Compound	Symmetry	System	measured	Method	Remark	Result
S3 Se1 Ta1 W1	P3m1	biaxially strained by -0.5% in the (0001) plane	-	LAK	-	density of states within about 0.2 eV of the Fermi level 0.383 states/eV per atom
Hf3 S8 Zr1	C2/m	-	-	DFT (LDA)	-	mean distance from the S site to its 3 nearest neighbours 2.506 Å
La1 O14 Ta2 Y5	C2/m	-	-	DFT-PBE	doubtful	electron effective mass 1.94 m_e
h-TiAl2	-	+1% uniaxial deformation along [010]	-	DFT-r2SCAN	-	density of states within about 0.2 eV of the Fermi level 0.404 states/eV per atom; energy relative to the unstrained cell 0.944 meV/atom; uniaxial stress, positive in tension 1.949 GPa
C1 Ge2 Sn1 V2	P3m1	-	-	rev-vdW-DF2	-	density of states within about 0.2 eV of the Fermi level 0.750 states/eV per atom
trigonal Te	-	-1.5% uniaxial deformation along [11-20]	unstrained Te (P3221): volume 33.77 Å³/atom (diffraction)	DFT (LDA)	-	volume 31.9 Å³/atom
Nb1 O4 Ti1	Cmmm	biaxially strained by +2% in the (001) plane	-	DFT-PBEsol	-	longest distance from Nb to its first shell of neighbours 2.042 Å; strain normal to the (001) plane -1.624 %
Cd1 O1	-	2D form, +2.4% equibiaxial in-plane strain	-	PBE+SOC	-	calculated band gap 0.00 eV
SiGe	R3m	+0.5% biaxial strain in the (0001) plane	-	DFT-r2SCAN	-	lowest optical phonon at the zone centre (negative if imaginary) 98.06 cm⁻¹
S1 Se1 W1	P-3m1	-	S1 Se1 W1 (P3m1): optical gap 1.9 eV (film, 1 layer, 0 K, photoluminescence)	GW (G0W0@PBE)	doubtful	calculated band gap 1.34 eV
Ga1 In3 Te4	I422	biaxially strained by +1.5% in the (110) plane	-	HSEsol	-	calculated smallest direct gap 0.619 eV
Al1 As1 Ga1 In2 P3	Pmm2	at 1 GPa	-	DFT-r2SCAN	without LO-TO splitting	highest zone-center phonon 402 cm-1
Ba2SrTi3O9	Amm2	-1.2% biaxial strain in the (001) plane	-	MACE-MPA-0+D3(BJ) (machine-learned potential)	-	energy relative to the unstrained cell 4.141 meV/atom; mean in-plane stress, positive in tension -4.448 GPa
Pb2HfTiO6	Fm-3m	-	-	SevenNet-0 (machine-learned potential)	-	shear modulus (Hill average) 57.84 GPa; Young's modulus (Hill average) 155.8 GPa; elastic constant C11 287.8 GPa; elastic constant C12 109.8 GPa; elastic constant C44 43.03 GPa; Poisson's ratio (Hill average) 0.346
Co1 Ni1 Si4	P4/mmm	-	-	PET-OMAD-S (machine-learned potential)	-	volume 12.7 Å³/atom
Cd6 S2 Se1 Te3	Cm	(001) in-plane biaxial strain of +2%, no out-of-plane cell relaxation	-	DFT (LDA)	-	electron effective mass 0.05 m_e